Calculated properties

DFT-PBE predicts that Ag2GaSn [P-6m2, No. 187] has a density of 8.201 g/cm³, a mean distance to the nearest neighbour of 2.853 Å, a lattice constant a of 3.226 Å, a lattice constant c of 9.080 Å and a mean distance from the Ga site to its 12 nearest neighbours of 2.996 Å.

DFT-r2SCAN predicts that Nb2WMo2 [R-3m, No. 166] ((0001) in-plane biaxial strain of -2%) has a strain normal to the (0001) plane of 2.672 %.

MACE-MPA-0 (machine-learned potential) gives stannous fluoride [P42/mnm, No. 136] a volume of 20.1 Å³ per atom. Measurements on SnF2 (P212121) find a volume of 18.11 Å³/atom (diffraction).

PBE+D3(BJ) predicts that hafnium tetrachloride [P2/c, No. 13] has a mean electron mass of 2.63 electron masses.

DFT-PBE gives MgBi2O5 [Cmcm, No. 63] (at 3 GPa) (remark: doubtful: the cell isn't fully relaxed) a density of states within about 0.4 eV of the Fermi level of 0.320 states/eV per atom.

DFT-r2SCAN predicts that Fe2MnAsO6 [R3, No. 146] has a largest spin moment on one atom of 4.490 μB.

MACE-MPA-0 (machine-learned potential) predicts that ZrMoO5 [Pm, No. 6] ((010) in-plane biaxial strain of -2%) has a volume of 14.1 Å³ per atom.

PET-OMAD-S (machine-learned potential) gives paraelectric lithium niobate [R-3c, No. 167] ((0001) in-plane biaxial strain of -1.5%) an energy relative to the unstrained cell of 4.018 meV/atom and a mean in-plane stress, positive in tension of -4.152 GPa.

DFT-PBEsol gives AgIn2Sn2 [Fmm2, No. 42] (at 4 GPa) a volume of 22.6 Å³ per atom.

AM05 gives Ag2In2Sn [Cm, No. 8] (remark: doubtful: it includes the strain energy of another functional's geometry) an energy of formation of 0.04 eV per atom.

DFT-PBE gives chalcopyrite copper gallium diselenide ((001) in-plane biaxial strain of +3%) a lattice constant a of 5.858 Å, a lattice constant c of 10.89 Å, a density of 5.174 g/cm³, a mean distance to the nearest neighbour of 2.472 Å, a shortest distance from Ga to its first shell of neighbours of 2.493 Å and a longest distance from Ga to its first shell of neighbours of 2.493 Å. In experiments on unstrained CuGaSe2 (chalcopyrite, I-42d), a = 5.614, c = 11.022 Å (X-ray diffraction) and the density is 5.56 g/cm³.

TPSS gives HFeO2 [Pmn21, No. 31] (remark: doubtful: it includes the strain energy of another functional's geometry) an energy relative to the Pnma structure of -4.52 meV/atom.

DFT-PBE gives Ga3PAsSb [P3m1] a volume of 25.0 Å³ per atom.

RPBE gives Cu2In2SnSb [P-4m2, No. 115] a volume of 23.9 Å³ per atom.

vdW-DF2 predicts that CdCl2-type nickel iodide [R-3m, No. 166] (remark: not the ground state) has a largest spin moment on one atom of 1.306 μB. Experimentally, NiI2 (R-3m) has an ordered moment of 1.6 μB (for Ni, 4.2 K, neutron diffraction).

MACE-MPA-0 (machine-learned potential) predicts that Ag2In2SnSb [P-4m2, No. 115] has an elastic constant C11 of 53.97 GPa, an elastic constant C12 of 44.46 GPa, an elastic constant C13 of 36.15 GPa, an elastic constant C33 of 63.24 GPa and an elastic constant C44 of -20.96 GPa.

DFT-PBE gives Cu3PBi [Pmm2, No. 25] a volume of 18.6 Å³ per atom.

DFT-PBEsol predicts that PbSnSeTe [P4/mmm, No. 123] (biaxially strained by -3% in the (001) plane, cell otherwise fixed) has a calculated band gap of 0.00 eV.

PET-MAD-S 1.6 (machine-learned potential) predicts that TaV3Si3Ge [Pm, No. 6] (remark: doubtful: it relaxed to a cell whose proportions differ from the given one's by over 8%) has a shear modulus (Hill average) of 80.90 GPa, a Young's modulus (Hill average) of 208.4 GPa, a Poisson's ratio (Hill average) of 0.288, a longitudinal speed of sound in a polycrystal of 6.083 km/s, a transverse speed of sound in a polycrystal of 3.321 km/s and an elastic Debye temperature of 458.8 K.

DFT-PBEsol gives cesium niobate [P4mm, No. 99] (remark: doubtful: it includes the strain energy of another functional's geometry) an energy relative to the Amm2 structure of -77.79 meV/atom.

DFT-PBEsol predicts that SiGe3 [P-6m2, No. 187] has a density of 4.646 g/cm³, a mean distance to the nearest neighbour of 2.412 Å, a lattice constant a of 3.953 Å, a lattice constant c of 12.99 Å and a mean distance from the Si site to its 4 nearest neighbours of 2.404 Å.

DFT-PBEsol gives Zr2HfN3 [P-3m1, No. 164] a lowest optical phonon at the zone centre (negative if imaginary) of 124.4 cm⁻¹.

SevenNet-l3i5 (machine-learned potential) predicts that MgZnGe2O6 [R3] has a shear modulus (Hill average) of 70.52 GPa, a Young's modulus (Hill average) of 184.6 GPa, an elastic constant C11 of 316.3 GPa, an elastic constant C12 of 133.5 GPa, an elastic constant C13 of 78.54 GPa and an elastic constant C33 of 254.6 GPa.

DFT-PBEsol gives KLiTa2O6 [C2, No. 5] ((010) in-plane biaxial strain of +1%) (remark: doubtful) a hole mass (harmonic mean over directions) of 1.605 m_e.

DFT-PBE gives Cu2InAlO4 [P-3m1, No. 164] (keeping the Cu2GaAlO4 lattice) a mean electron mass of 0.54 electron masses.

DFT (LDA) predicts that Ti2Si3C5 [P3m1] (+1% uniaxial strain along [0001]) (remark: doubtful) has a mean electron mass of 0.94 electron masses.

DFT-PBEsol predicts that SnSi3 [Fmm2, No. 42] (uniaxially strained by +3% along [001]) has a volume of 24.8 Å³ per atom.

DFT-r2SCAN predicts that KLaH2 [P-3m1, No. 164] has a volume of 19.8 Å³ per atom.

PBE+D3(BJ) predicts that In3P2As [C222, No. 21] (remark: doubtful: the gap is so narrow that the bands may be crossed or inverted) has a calculated smallest direct gap of 0.091 eV.

DFT-PBE predicts that Pb6SeS2Te3 [P31m] has a hole mass (harmonic mean over directions) of 0.527 m_e.

GW (G₀W₀@PBE) gives InGaAl2O6 [R3, No. 146] a calculated band gap of 4.80 eV.

DFT-PBEsol gives CaY2FeO6 [R-3, No. 148] a largest spin moment on one atom of 1.730 μB.